First-principles data

Calculations on orthorhombic VMn2NiAs2 (Pmc2_1, No. 26) with r²SCAN yield a maximum local magnetic moment of 3.87 μB, a Js of 0.00 T and a magnitude of the spin polarisation of the Fermi-level density of states of 0.00 %.
Calculations on Zr3Mn2Ga6 (Pmmn) with r²SCAN yield a maximum local magnetic moment of 3.49 μB, a Js of 0.00 T, a magnitude of the spin polarisation of the Fermi-level density of states of 0.00 % and an energy advantage of parallel spin alignment over the best alternative arrangement of -28 meV per magnetic atom.
With r²SCAN, we obtain for Tc2Si (Pnma) (remark: the magnetic order is undecided) a maximum local magnetic moment of 0.38 μB, a Js of 0.00 T, a magnitude of the spin polarisation of the Fermi-level density of states of 0.00 % and an energy advantage of parallel spin alignment over the best alternative arrangement of -2 meV per magnetic atom.
Experiment gives VBO3 (R-3c) a net moment of 0.362 μB/atom (from static magnetisation). Calculations on calcite-type vanadium borate with HSE06 yield a maximum local magnetic moment of 1.60 μB, a Js of 0.52 T and an energy advantage of parallel spin alignment over the best alternative arrangement of 3 meV per magnetic atom.
As measured, Co2VGa (Fm-3m) has a saturation moment per atom of 0.48 μB. Calculations on full-Heusler Co2VGa with r²SCAN yield a maximum local magnetic moment of 1.12 μB, a Js of 0.50 T, a magnitude of the spin polarisation of the Fermi-level density of states of 100 % and an energy advantage of parallel spin alignment over the best alternative arrangement of 94 meV per magnetic atom.
With r²SCAN+U, we obtain for orthorhombic MnSnO4 (Cmmm, No. 65) a maximum local magnetic moment of 2.65 μB, a Js of 0.00 T and an energy advantage of parallel spin alignment over the best alternative arrangement of -4 meV per magnetic atom.
With r²SCAN, we obtain for tetragonal YSc2Al (P4/mmm, No. 123) a maximum local magnetic moment of 0.43 μB, a Js of 0.18 T, a magnitude of the spin polarisation of the Fermi-level density of states of 29 % and an energy advantage of parallel spin alignment over the best alternative arrangement of 5 meV per magnetic atom.
Calculations on orthorhombic YNiH3 (Cmcm, No. 63) with r²SCAN yield a maximum local magnetic moment of 0.64 μB, a Js of 0.20 T, a magnitude of the spin polarisation of the Fermi-level density of states of 33 % and an energy advantage of parallel spin alignment over the best alternative arrangement of 5 meV per magnetic atom.
Calculations on monoclinic Ba3Mn2RuO9 (C2/m, No. 12) with r²SCAN+U yield a maximum local magnetic moment of 2.97 μB, a Js of 0.00 T and an energy advantage of parallel spin alignment over the best alternative arrangement of -74 meV per magnetic atom.
Experiment gives Fe2CoSi (F-43m) a saturation moment per atom of 1.248 μB (inverse Heusler Xa (Hg2CuTi type)). With PBEsol, we obtain for XA-type Fe2CoSi a maximum local magnetic moment of 2.59 μB, a Js of 1.34 T, a magnitude of the spin polarisation of the Fermi-level density of states of 62 % and an energy advantage of parallel spin alignment over the best alternative arrangement of 120 meV per magnetic atom.
Calculations on rhombohedral Y2CoRu3 (R-3m, No. 166) with r²SCAN yield a maximum local magnetic moment of 1.60 μB, a Js of 0.09 T, a magnitude of the spin polarisation of the Fermi-level density of states of 29 % and an energy advantage of parallel spin alignment over the best alternative arrangement of 29 meV per magnetic atom.
In the lab, Cu2GeO4 (I41/amd) shows an ordered moment of 0.89 μB (for Cu, 2 K, neutron powder diffraction). With r²SCAN+U, we obtain for spinel Cu2GeO4 (I41/amd) a maximum local magnetic moment of 0.71 μB, a Js of 0.00 T and an energy advantage of parallel spin alignment over the best alternative arrangement of -13 meV per magnetic atom.
With HSE06, we obtain for triclinic Zr2MoO6 (P-1, No. 2) a maximum local magnetic moment of 1.10 μB and a Js of 0.00 T.
In experiments on Fe2Co (phase not stated), the saturation magnetisation is 2.43 T (298 K, saturation induction, approximate composition). Calculations on Fe2Co (I4/mmm) with r²SCAN yield a maximum local magnetic moment of 2.94 μB, a Js of 2.51 T, a magnitude of the spin polarisation of the Fermi-level density of states of 14 % and an energy advantage of parallel spin alignment over the best alternative arrangement of 279.2 meV per magnetic atom.
Calculations on monoclinic Ag2MnSiSe4 (Pc, No. 7) with r²SCAN yield a maximum local magnetic moment of 4.28 μB, a Js of 0.00 T and an energy advantage of parallel spin alignment over the best alternative arrangement of -7 meV per magnetic atom.
With r²SCAN+U, we obtain for CuCrO4 (Cmcm) a maximum local magnetic moment of 0.72 μB, a Js of 0.00 T and an energy advantage of parallel spin alignment over the best alternative arrangement of -3 meV per magnetic atom.
Calculations on orthorhombic Ba2Ni3N2 (Aea2, No. 41) with r²SCAN (remark: the magnetic order is undecided) yield a maximum local magnetic moment of 0.38 μB, a Js of 0.10 T, a magnitude of the spin polarisation of the Fermi-level density of states of 5 % and an energy advantage of parallel spin alignment over the best alternative arrangement of 0.0 meV per magnetic atom.
Experimentally, TiCrIr2B2 (phase not stated) has a saturation moment per atom of 0.0083 μB (2 K, at 5 T). With r²SCAN, we obtain for hexagonal TiCrIr2B2 (P-62m, No. 189) (remark: the magnetic order is undecided) a maximum local magnetic moment of 1.93 μB, a Js of 0.12 T, a magnitude of the spin polarisation of the Fermi-level density of states of 20 % and an energy advantage of parallel spin alignment over the best alternative arrangement of -88 meV per magnetic atom.
With r²SCAN+rVV10, we obtain for orthorhombic K3Fe2Se4 (Pnma, No. 62) a maximum local magnetic moment of 3.46 μB, a Js of 0.00 T and an energy advantage of parallel spin alignment over the best alternative arrangement of -148 meV per magnetic atom.
With r²SCAN, we obtain for orthorhombic Pr3NiSi3 (Imm2, No. 44) (remark: 4f moments left out; the magnetic order is undecided) a maximum local magnetic moment of 0.11 μB, a Js of 0.05 T and a magnitude of the spin polarisation of the Fermi-level density of states of 27 %.
Calculations on hexagonal MnFeGa (P6_3/mmc, No. 194) with r²SCAN yield a maximum local magnetic moment of 3.50 μB, a Js of 1.75 T, a magnitude of the spin polarisation of the Fermi-level density of states of 70 % and an energy advantage of parallel spin alignment over the best alternative arrangement of 29 meV per magnetic atom.
With r²SCAN+U, we obtain for monoclinic MoP2O7 (C2, No. 5) a maximum local magnetic moment of 1.13 μB, a Js of 0.00 T and an energy advantage of parallel spin alignment over the best alternative arrangement of -3 meV per magnetic atom.
Calculations on orthorhombic ZrMnAl (Amm2, No. 38) with r²SCAN (remark: the magnetic order is undecided) yield a maximum local magnetic moment of 3.46 μB, a Js of 0.26 T, a magnitude of the spin polarisation of the Fermi-level density of states of 1 % and an energy advantage of parallel spin alignment over the best alternative arrangement of -11 meV per magnetic atom.
Calculations on monoclinic CaCr3O(PO4)3 (P2_1/m, No. 11) with HSE06 (remark: the magnetic order is undecided) yield a maximum local magnetic moment of 2.46 μB, a Js of 0.00 T and an energy advantage of parallel spin alignment over the best alternative arrangement of -2 meV per magnetic atom.